Calculated properties

CuIn4GaO8 (F-43m) by PBEsol → magnetic moment 0.0 μB per atom
caesium orthovanadate (No. 44) by DD-r2SCANH → computed smallest direct gap 6.604 eV
Zr₄HfCrN₆ (zirconium hafnium chromium nitride) (No. 12) by PBEsol → density of states within about 0.4 eV of the Fermi level 0.341 states/eV per atom, spin polarisation near the Fermi level -6.21 %, shear modulus (Hill average) 92.97 GPa, Young's modulus (Hill average) 234.7 GPa, largest spin moment on one atom 1.146 μB, Poisson's ratio (Hill average) 0.262
Mn-Co-Pt compound MnCo₂Pt₉ (No. 123) by PBEsol → elastic constant C13 208.0 GPa, elastic constant C33 360.9 GPa, elastic constant C44 132.5 GPa, largest spin moment on one atom 3.732 μB, Poisson's ratio (Hill average) 0.320, longitudinal speed of sound in a polycrystal 4.616 km/s
In4GaSb5 (R-3m) by PET-MAD-S 1.6 (machine-learned potential) (remark: without LO-TO splitting) → highest zone-center phonon 115 cm⁻¹
CdYAsO (No. 129) by LDA → computed smallest direct gap 0.785 eV
Mo-Au compound MoAu₅ (No. 10), +1.6% biaxial strain in the (001) plane by r2SCAN → magnetic moment 0.0 μB per atom
tetrafluorogermane (No. 15), +3% biaxial strain in the (010) plane by vdW-DF-cx → volume 14 Å³ per atom; vs experiment: unstrained GeF4 (I-43m): volume = 16.50 Å³/atom (diffraction)
Ru₂NiSnSi₂ (ruthenium nickel tin silicide) (No. 123) by rMS-RPBEl → volume 13 Å³ per atom
LuNi₆Se₈ (lutetium nickel selenide) (No. 225) by r2SCAN (remark: without LO-TO splitting) → highest zone-center phonon 271 cm⁻¹
HgCd6S3Se4 (R3m) by PET-OMAD-S (machine-learned potential) → volume 21 Å³ per atom
CaIrSiSn (Cmc21), at 2 GPa by r2SCAN → density of states within about 0.2 eV of the Fermi level 0.278 states/eV per atom
Sc-Pt-Pd-Ni compound Sc₄Pt₂PdNi (No. 166) by r2SCAN → formation energy -1.0 eV per atom
Rh-Sn compound RhSn₄ (No. 152), +2% biaxial strain in the (11-20) plane by r2SCAN-L → computed band gap 0.0 eV
Sc₃As₂Se (No. 164) by LDA (remark: doubtful: it includes the strain energy of another functional's geometry) → formation energy -1.6 eV per atom
C₆H₅ClN₂ (No. 2) by rVV10 → volume 11 Å³ per atom; vs experiment: volume = 12.61 Å³/atom (123 K, diffraction)
AuMo₄GeC₂ (No. 187) by RPA@r2SCAN → formation energy 0.0 eV per atom
Rb₂SiH₆ (No. 225) by r2SCAN → electron effective mass 0.45 electron masses
carbon tet (No. 36) by r2SCAN+D3(BJ) → electron effective mass 2.36 electron masses
Mg₃S₂Se (No. 186), at 2 GPa by PBEsol → volume 23 Å³ per atom
ordered In₀.₂₅Ga₀.₇₅As₀.₂₅Sb₀.₇₅ (No. 156), on the lattice of InGa3PSb3 by r2SCAN-L → reflectance at 589 nm 41.08 %, refractive index at 589 nm 4.424, extinction coefficient at 589 nm 0.782, refractive index at 193 nm 0.828, extinction coefficient at 193 nm 2.324
In₄NP₂Sb (No. 25) by PBEsol → formation energy 0.0 eV per atom
V-Mo-Pb compound V₂MoPb (No. 40) by TASK → computed band gap 0.0 eV
RbPbRhF6 (F-43m), at 2 GPa by OFR2 → hole mass (harmonic mean over directions) 4.884 m_e